First-principles data

Crystal  Space group  System  experiment  Functional  Cell volume per atom [Å³/atom]
tetragonal Al3Au4Zn  P4/mmm, #123  -  -  DFT-PBEsol  16
orthorhombic Mg2Rh3In  Cmmm, #65  -  -  DFT-PBEsol  15
rock-salt CdSe  -  biaxial ε∥ = +2.4%, (110) plane  unstrained CdSe (P63mc): volume 28.05 Å³/atom (diffraction)  AM05  23
LaYInAl  F-43m  -  -  DFT (LDA)  25
tetragonal Hf2Bi  I4/mmm, #139  -  -  hybrid DFT (HSE06)  23
PtCo2NiGe2  Pmm2  -  -  MACE-MPA-0 (machine-learned potential)  13
orthorhombic Al4NP3  Amm2, #38  -  -  DFT (r2SCAN)  18
RbAg2H2F  I4/mmm  -  -  optB88-vdW  17
tetragonal PtAgCu2  I4/mmm, #139  -  -  EAM (force field)  14
rhombohedral HfSn3S8  R-3m, #166  -  -  DFT-PBEsol  23
rhombohedral ZnHfO3  R-3, #148  -  -  DFT-PBEsol  11
CaSn2Pb2S5  Imm2  -  -  PET-MAD-S 1.6 (machine-learned potential)  25
monoclinic Pb2TeSe6  C2/m, #12  -  -  MACE-MPA-0 (machine-learned potential)  29
tetragonal ordered SrMgSi0.5Ge0.5  P4mm, #99  -1.5% [110] uniaxial strain  -  hybrid DFT (HSE06)  26
rhombohedral SrCu2Sn  R-3m, #166  -  -  DFT-PBEsol  22
tetragonal ZrNi2Si2  I4/mmm, #139  at a pressure of 10 GPa  ZrNi2Si2 (I4/mmm) at ambient pressure: volume 13.61 Å³/atom (diffraction)  hybrid DFT (HSE06)  13